* BaZnF4 (Cmc21, no. 36): rVV10 K_0 60 GPa
* Ba4B11O20F (Cmc21, no. 36): r2SCANh unit cell dimension a 18.805 Å, b lattice parameter 10.710 Å, c lattice constant 8.633 Å [experimental value: a = 18.811, b = 10.715, c = 8.603 Å (296 K, diffraction, on the paper's own axes)]
* Cu2O(SO4) (C2/m, no. 12): revPBE+D3 volume per atom 12 Å3/atom [experimental value: volume 11.94 Å³/atom (diffraction)]
* Rb2CuCl4 (Cmce, no. 64): HSE06+D3 volume per atom 27 Å3/atom [experimental value: volume 28.70 Å³/atom (diffraction)]
* spinel Fe2GeO4: vdW-DF3-opt2 E_form -1.4 eV/atom
* LaCuOTe (P4/nmm, no. 129), geometry: r2SCAN: B3LYP calculated smallest direct gap 2.65 eV [experimental value: band gap 2.31 eV (298 K, bulk sample)]
* Heusler Ru2TiSn: r2SCAN0 unit cell dimension a 6.203 Å
* ZnBr2 (I41/acd): PBE (remark: it relaxed far from the starting structure) unit cell dimension a 12.844 Å, c lattice constant 21.439 Å [experimental value: a = 11.434, c = 21.8 Å]
* NaYbS2 (R-3m, no. 166): rVV10 net magnetization 0.2 μ_B/atom [experimental value: saturation moment per atom 0.4 μB (in a saturating field, in the basal plane, high-field magnetization)]
* C15 HfV2: optB88-vdW rigidity modulus μ of the isotropic aggregate 2.99 GPa, Young's modulus (isotropic average) 8.91 GPa, ν_iso 0.490, elastic stiffness c11 156 GPa, elastic stiffness c12 147 GPa, elastic stiffness c13 147 GPa [experimental value: Poisson's ratio 0.37 (300 K, ultrasonic), C11 128 GPa (Laves C15, 200 K), C12 102 GPa (Laves C15, 200 K)]
* B2 TmZn: revTPSS elastic stiffness c33 104 GPa, elastic stiffness c44 55.5 GPa, elastic stiffness c66 55.5 GPa [experimental value: C44 52.2 GPa (300 K)]
* Th3P4-type La3Se4: r2SCAN+D3 volume per atom 26 Å3/atom [experimental value: volume 26.45 Å³/atom (diffraction)]
* BaFeF4 (Cmc21, no. 36): PBE+U unit cell dimension a 4.312 Å, b lattice parameter 15.279 Å, c lattice constant 5.859 Å [experimental value: a = 4.24 Å (on the paper's own axes)]
* Rb4Ge(P2Se6)2 (Pca21, no. 29): revPBE (remark: it relaxed far from the starting structure) volume per atom 38 Å3/atom [experimental value: volume 30.18 Å³/atom (293 K, diffraction)]
* Ca2Ta2O7 (C2): r2SCAN+D3 volume per atom 13 Å3/atom [experimental value: Ca2Ta2O7 (Fd-3m): volume 12.67 Å³/atom (diffraction)]
* Ta (Im-3m): vdW-DF3-opt2 K_0 205 GPa [experimental value: bulk modulus 192 GPa (bcc, Vinet fit, Ar pressure medium, high-pressure XRD)]
* C1b MnNiSb: r2SCAN speed of sound for longitudinal waves 4.93 km/s, shear sound velocity 2.71 km/s, θ_D 349 K [experimental value: Debye temperature 312 K (bulk value, inelastic neutron scattering)]
* orthorhombic YF3 (Pnma): r2SCANh calculated band gap E_g 9.9 eV
* C15 ZrCo2: vdW-DF-cx unit cell dimension a 6.818 Å [experimental value: a = 6.953 Å (C15)]
* Ti5Ge3 (P63/mcm): PBEsol Ti spin moment 0.00 μ_B
* CsInTe2 (C2/c, no. 15): revTPSS calculated smallest direct gap 1.67 eV
* pyrite-type NiS2: r2SCAN-L volume per atom 15 Å3/atom [experimental value: volume 15.24 Å³/atom (135 K, diffraction)]
* YB6 (Pm-3m, no. 221): LDA unit cell dimension a 4.041 Å [experimental value: a = 4.08 Å (CaB6 type)]
* ScOs2 (P63/mmc): vdW-DF2 volume per atom 18 Å3/atom